Simulation summary

Within LDA, cubic perovskite BaSiO3 in Pm-3m is found to have a calculated band gap Eg of 1.93 eV.
Within PBEsol, LaLuO₃ in P6₃/mmc is found to have an elastic stiffness constant C13 of 90.74 GPa, an elastic stiffness constant C33 of 198.3 GPa, an elastic stiffness constant C44 of 65.88 GPa, a VRH Poisson's ratio of 0.312, a longitudinal sound velocity vl (polycrystalline) of 5.372 km/s and a polycrystalline transverse sound velocity of 2.810 km/s.
Within N12, Cs2ZnSiTe4 in I-42m is found to have a formation enthalpy of -0.55 eV per atom.
GaB₂P₃ in Imm2 was studied in WC, where its hole effective mass (harmonic mean over directions) equals 0.278 m_0.
Within HSE06, Ba₂LaTaO₆ in C2/m (P = 5 GPa) is found to have a calculated band gap Eg of 5.18 eV.
Within MS0, Au₂ZnGeSe₄ in I4̄ is found to have a formation enthalpy of -0.17 eV per atom.
MnFe7 in Fm-3m was studied in vdW-DF-cx+SOC, where its D(E) averaged from about 0.2 eV below to about 0.2 eV above EF equals 1.353 states/eV per atom, its maximum site-projected spin moment equals 2.999 μB and its maximum absolute local orbital moment equals 0.068 μB.
BaAgPSe₃ in P2₁/m was studied in PBEsol (remark: without LO-TO splitting), where its highest-frequency Γ mode without LO–TO splitting equals 319 cm^-1.
Lu₂SiS in R3̄m (in the unit cell of Sc₂SiS) was studied in PBEsol, where its D(E) averaged from about 0.2 eV below to about 0.2 eV above EF equals 0.333 states/eV per atom and its average vF equals 4.333 10⁵ m/s.
Within r²SCAN, CsVOBr₂Cl₂ in C2 (remark: doubtful) is found to have an electron band mass of 4.76 m_0.
Within HSE06, Sr2MnSnO6 in I4/m (remark: doubtful) is found to have an electron band mass of 0.48 m_0.
InAlP2 in P3m1 (-2.25% uniaxial strain along [0001]) was studied in WC, where its calculated Eg^dir equals 1.492 eV. In the lab, Al0.5In0.5P (alloy, F-43m) shows a smallest direct gap of 2.61 eV (film, 6e+17 carriers per cm³, p-type cladding layer in laser structure, photoreflectance).
ZrSiC2 in P3m1 was studied in PBEsol on HSE06 bands + spin-orbit coupling, where its hole mobility at 300 K averaged over x, y and z equals 120.7 cm2/V·s, its μh (⊥ c, 300 K) equals 178.2 cm2/V·s and its μh (strain-plane average, 300 K) equals 178.2 cm2/V·s.
SiS in Cmc21 (+3% biaxial strain in the (010) plane) was studied in r²SCAN+D3(BJ), where its mean atomic volume equals 22.7 Å³/atom.
Within HSE06, CuZnIn in F4̄3m (in the unit cell of PtZnIn) (remark: without LO-TO splitting) is found to have a highest-frequency Γ mode without LO–TO splitting of 149 cm^-1.
Within r²SCAN, ScPd5Al4 in P4/mmm is found to have a mean atomic volume of 14.9 Å³/atom.
PbSn₄SeTe₄ in I4mm (biaxially strained by +1% in the (100) plane) was studied in r²SCAN, where its mean atomic volume equals 32.8 Å³/atom.
Within r²SCAN+D3(BJ), Bi₃AlTe₆ in R3m is found to have a lowest optical phonon frequency at Γ (imaginary shown as negative) of 15.15 cm^-1.
MoIr2Al in P4/mmm was studied in MACE-MPA-0 (machine-learned potential), where its elastic stiffness constant C44 equals 167.6 GPa, its VRH Poisson's ratio equals 0.284, its longitudinal sound velocity vl (polycrystalline) equals 5.878 km/s, its polycrystalline transverse sound velocity equals 3.229 km/s and its θD from elastic constants equals 442.1 K.
Within r²SCAN, In₂Si in I4/mcm is found to have a product of resistivity and electron mean free path along the c direction of 7.040 10⁻¹⁶ Ω m².
Within DD-r²SCANH, In₂Al₂P₃As in R3m (biaxially strained by -1.5% in the (0001) plane) is found to have a calculated band gap Eg of 1.52 eV.
Within LAK, FePb₂ in P4₂/mnm (remark: not the ground state) is found to have a D(E) averaged from about 0.2 eV below to about 0.2 eV above EF of 0.451 states/eV per atom, a DOS spin polarization near EF of -11.92 % and a maximum site-projected spin moment of 2.958 μB.
Within PBEsol, GaAl2SbP2 in Cm is found to have a bulk modulus K of 73 GPa.
Within PBEsol, Au2In3Sn in P-4m2 is found to have an electron-phonon resistivity at 300 K of 12.4 μΩ cm.
L12-ordered CoPt₃ was studied in TM, where its mean atomic volume equals 14.2 Å³/atom. As measured, it has a volume of 14.06 Å³/atom (diffraction).
MgSiO₃ ilmenite (+4.5% [112̄0]/[0001] shear strain) was studied in HSE06, where its lowest optical phonon frequency at Γ (imaginary shown as negative) equals 277.0 cm^-1.
Cu₃WAs₂ in P4̄m2 (in the unit cell of CrCu₃As₂) was studied in HSE06 (remark: without LO-TO splitting), where its highest-frequency Γ mode without LO–TO splitting equals 245 cm^-1.
Within revTPSS, CoFeB₂ in Amm2 (remark: doubtful: it includes the strain energy of another functional's geometry) is found to have a formation enthalpy of -0.42 eV per atom.
Within r²SCAN, Rb₂NaRhI₅Br in Cm is found to have an average ε∞ of 3.641 and a directionally averaged long-wavelength refractive index of 1.908.
Within BEEF-vdW, 2H-TaS₂ (under uniaxial strain of +3% in the [112̄0] direction) is found to have a lowest optical phonon frequency at Γ (imaginary shown as negative) of 13.79 cm^-1.
Sr2ZnMoO6 in I4/m was studied in WC (remark: doubtful: it includes the strain energy of another functional's geometry), where its formation enthalpy equals -2.43 eV per atom.
PtCd5 in P-62m was studied in r²SCAN, where its mean atomic volume equals 19.3 Å³/atom.